DFT results

Formula & Space group & System & Theory & Remark & Result & measured \\
\hline
La₂Rh₃Ge & P6₃/mmc & point defect Al_Ge, site fraction 1/6 & vdW-DF2 & - & electronic DOS in a window of about ±0.4 eV centered on the Fermi energy 0.659 states/eV per atom & - \\
Pb₂CdS₃ & P3̄m1 & point defect Se_S (next to 3 Cd and 3 Pb), site fraction 1/27 & DFT (PBEsol) & - & energy of substitution 0.11 eV & - \\
In2Ga2P3Sb & P3m1 & Ge substituting for P (site 1 of 3), 1 in 12 & MACE-MPA-0 (machine-learned potential) & - & energy of substitution 0.97 eV & - \\
Ta₅VCN₅ & P3m1 & neutral point defect Va_V, 48-atom host supercell & HSE06 hybrid DFT & - & electronic DOS in a window of about ±0.4 eV centered on the Fermi energy 0.224 states/eV per atom; spin polarization ratio near the Fermi energy 9.14 %; net magnetic moment of the simulation cell (spin only) 1.463 μ_B; largest atomic spin magnetic moment 0.790 μ_B & - \\
La₁₂PdAuIn₄ & P6̄2m & - & DFT (PBEsol) & - & volume 30.1 Å³/atom & - \\
Pb3TiO5 & P21 & - & SevenNet-0 (machine-learned potential) & - & ΔHf -1.82 eV per atom & - \\
VPdAg & C2/c & - & PET-OMat-S (machine-learned potential) & - & volume 15.2 Å³/atom & - \\
BaZrO3 & Imma & Sc substituting for Zr, 1 in 8 & r2SCAN meta-GGA & doubtful & energy of substitution 2.72 eV & - \\
SnBi₂PbO₆ & R3 & - & DFT (PBEsol) & - & ΔHf -1.35 eV per atom & - \\
TiS₃ & P2₁/m & point defect Ni_S (site 2 of 3), with 4.17% nickel & HISS & - & calculated largest energy gap near the Fermi level 1.179 eV; calculated energy gap between occupied and unoccupied states 1.179 eV & undoped TiS3 (P21/m): band gap = 1.07 eV (optical absorption) \\
bcc Cr & - & (311) surface plane, 3.8 Å thick & r2SCAN meta-GGA & doubtful & electronic DOS in a window of about ±0.2 eV centered on the Fermi energy 0.690 states/eV per atom; spin polarization ratio near the Fermi energy -9.08 %; largest atomic spin magnetic moment 3.621 μ_B & - \\
La₂Ru₃Co & R3̄m & - & DFT (PBEsol) & - & electronic DOS in a window of about ±0.4 eV centered on the Fermi energy 1.351 states/eV per atom; spin polarization ratio near the Fermi energy -23.44 %; largest atomic spin magnetic moment 0.869 μ_B & - \\